According to HSEsol, Ni2PtPdGeSi (space group P4mm) has a volume of 13 Å³/atom. According to r²SCAN, CsAgAlF6 (space group C2) has a volume of 19 Å³/atom. When CsAgAlF6 (Pnma) is measured, the volume is 15.37 Å³/atom (diffraction). According to r²SCAN, Co8W (space group I4/mmm) (remark: doubtful) has a volume of 11 Å³/atom. According to GGA-PBEsol, CoW (space group P4/mmm) has a volume of 13 Å³/atom. According to HSE12, eta-Ti3N2 has a volume of 11 Å³/atom. At the HSE03 level, CdZnAg2Au4 (space group I4/mmm) (+2% uniaxial strain along [110]) shows a volume of 18 Å³/atom. At the r2SCAN-L level, Sc2AsS (space group C2/m) shows a volume of 19 Å³/atom. At the SevenNet-0 (machine-learned potential) level, InGa3Zn2O8 (space group R-3m) shows a volume of 11 Å³/atom. At the GGA-PBEsol level, PbNi2Pt (space group I-4m2) shows a volume of 14 Å³/atom. According to r2SCAN+D4, Bi3S3O2 (space group I4/mmm) (+1.6% biaxial strain in the (001) plane) has a volume of 21 Å³/atom. Experiment gives unstrained Bi3S3O2 (I4/mmm) a volume of 20.31 Å³/atom (diffraction). According to GGA-PBEsol, Ga3Al2N3P2 (space group R3m) has a volume of 14 Å³/atom. According to GGA-PBEsol, PbTi5 (space group Cmmm) has a volume of 18 Å³/atom. At the PET-MAD-S 1.6 (machine-learned potential) level, HfSi5C4Ge2 (space group P3m1) shows a volume of 14 Å³/atom. According to GGA-PBEsol, Rb2NaLiSe2 (space group P-4m2) has a volume of 28 Å³/atom. At the PET-OMAD-S (machine-learned potential) level, CrMo3 (space group Pm-3n) shows a volume of 15 Å³/atom. At the PET-OMAD-S (machine-learned potential) level, NbV2SiC4 (space group P3m1) shows a volume of 12 Å³/atom.